{"formula": "Mg2Ge2PN3", "sg": "C2", "xc": "PET-OMAD-S (machine-learned potential)", "average volume per atom [A^3/atom]": 13.8}
{"formula": "MnGaGe", "sg": "P4/nmm", "case": "-3.6% biaxial strain in the (100) plane", "xc": "r²SCAN", "average volume per atom [A^3/atom]": 15.0}
{"formula": "Ag2SO2", "sg": "Fdd2", "xc": "vdW-DF2", "remark": "doubtful: it relaxed to a cell whose proportions differ from the given one's by over 8%", "average volume per atom [A^3/atom]": 16.5}
{"formula": "GaAl3", "sg": "C2/m", "xc": "vdW-DF", "average volume per atom [A^3/atom]": 18.0}
{"formula": "Nb2BaO6", "sg": "C2/m", "measured": "Nb2BaO6 (P21/c): volume 13.86 Å³/atom (diffraction)", "xc": "LDA", "average volume per atom [A^3/atom]": 15.0}
{"formula": "Bi2Sr2O7", "sg": "Imma", "case": "-1.6% uniaxial strain parallel to [001]", "xc": "PBEsol", "average volume per atom [A^3/atom]": 15.0}
{"formula": "ZnSn2MgSe4", "sg": "P-42m", "xc": "r²SCAN", "average volume per atom [A^3/atom]": 30.6}
{"formula": "LaYMo2N6", "sg": "Amm2", "case": "-1.5% biaxial strain in the (010) plane", "xc": "r²SCAN", "average volume per atom [A^3/atom]": 14.1}
{"formula": "GaBaGe", "sg": "P-6m2", "xc": "SCAN", "average volume per atom [A^3/atom]": 27.8}
{"formula": "cubic SnP", "xc": "SG4", "average volume per atom [A^3/atom]": 20.7}
{"formula": "Pt2SnS2Se4", "sg": "C2", "xc": "r2SCAN+D3(BJ)", "average volume per atom [A^3/atom]": 22.9}
{"formula": "BiSbIn2O6", "sg": "Pmn21", "xc": "MACE-MPA-0 (machine-learned potential)", "average volume per atom [A^3/atom]": 14.1}
{"formula": "Zn4Be2S2Te3Se", "sg": "C2", "xc": "r²SCAN", "average volume per atom [A^3/atom]": 22.4}
{"formula": "CoIr3Ge4", "sg": "Pm", "xc": "PET-OMat-S (machine-learned potential)", "average volume per atom [A^3/atom]": 15.4}
{"formula": "InMoCa2N", "sg": "P4/mmm", "xc": "PBEsol", "average volume per atom [A^3/atom]": 19.5}
{"formula": "ZnIrBa2O6", "sg": "Fm-3m", "case": "(001) biaxial strain, ε = +1%", "xc": "r²SCAN", "remark": "not the ground state", "average volume per atom [A^3/atom]": 13.4}
{"formula": "LaKS2", "sg": "R-3m", "case": "+3% uniaxial strain parallel to [1-100]", "measured": "unstrained LaKS2 (R-3m): volume 28.79 Å³/atom (300 K, diffraction)", "xc": "PET-OMat-S (machine-learned potential)", "average volume per atom [A^3/atom]": 29.9}
{"formula": "Ni5V", "sg": "C2/m", "xc": "r²SCAN", "average volume per atom [A^3/atom]": 10.7}
{"formula": "BaSrMg2", "sg": "P4/mmm", "xc": "HSE06", "average volume per atom [A^3/atom]": 39.8}
{"formula": "MoSi4C5", "sg": "P3m1", "xc": "r2SCAN+SOC", "average volume per atom [A^3/atom]": 10.9}
{"formula": "BeCaBaSb2", "sg": "Cmc21", "case": "at 1.5 GPa", "xc": "PET-MAD-S 1.6+D3(BJ) (machine-learned potential)", "average volume per atom [A^3/atom]": 28.4}
{"formula": "TiZrPb2O6", "sg": "Cm", "case": "(010) biaxial strain, ε = -4.5%", "xc": "HISS", "average volume per atom [A^3/atom]": 12.8}
{"formula": "Hg2SiS4", "sg": "I-42m", "xc": "r²SCAN", "average volume per atom [A^3/atom]": 24.8}
{"formula": "CuTaGe", "sg": "P63/mmc", "xc": "PBEsol", "average volume per atom [A^3/atom]": 14.4}